CrBaF6 (space group R-3, rhombohedral)
functional: GGA-PBEsol
calculated VBM–CBM gap: 0.00 eV

In2Ni4ScLa (space group P-6m2, hexagonal), keeping the LaYNi4In2 lattice
functional: r2SCAN+rVV10+SOC
calculated VBM–CBM gap: 0.00 eV

Cd7MgSSe7 (space group P3m1, trigonal)
functional: HSE
calculated VBM–CBM gap: 1.68 eV

Nb2Ru3Al (space group Cmmm)
functional: r²SCAN
calculated VBM–CBM gap: 0.00 eV

CuPN2 (space group I-42d, tetragonal), +1.5% uniaxial strain parallel to [110]
functional: HSE
calculated VBM–CBM gap: 3.30 eV

alpha-SnS, -2.25% uniaxial strain parallel to [010]
functional: HSE
calculated VBM–CBM gap: 1.22 eV
expt.: unstrained SnS (alpha-SnS, orthorhombic Pnma): band gap 1.05 eV

Ag2Ni3La (space group Cmmm, orthorhombic)
functional: HSE
calculated VBM–CBM gap: 0.00 eV

PtNi (space group R-3m, rhombohedral), biaxial ε∥ = +1.5%, (10-10) plane
functional: r²SCAN
calculated VBM–CBM gap: 0.00 eV
expt.: unstrained Pt0.5Ni0.5 (alloy, disordered fcc, Fm-3m): band gap 0 eV (a metal, no gap)

GaRhRuHf (space group F-43m, cubic), biaxial ε∥ = +4.5%, (001) plane
functional: SCAN
calculated VBM–CBM gap: 0.00 eV

Sc2RuNi (space group Fm-3m)
functional: r²SCAN
calculated VBM–CBM gap: 0.00 eV

AlW2C (space group P6_3/mmc, hexagonal)
functional: HSE
calculated VBM–CBM gap: 0.00 eV

TaNb2HfC4 (space group Pmm2, orthorhombic)
functional: HSE
calculated VBM–CBM gap: 0.00 eV

AlB2N3 (space group Cmc2_1, orthorhombic), (001)-plane biaxial strain: +3%, cell clamped out of plane
functional: r²SCAN
calculated VBM–CBM gap: 4.81 eV

SrGaH5 (space group P21), on the lattice of BaGaH5
functional: HSE
calculated VBM–CBM gap: 4.00 eV

Zn2CdS2Se (space group I-4m2, tetragonal)
functional: HSEsol
calculated VBM–CBM gap: 2.28 eV

Nb3ZrS5Te3 (space group P3m1)
functional: rVV10
calculated VBM–CBM gap: 0.00 eV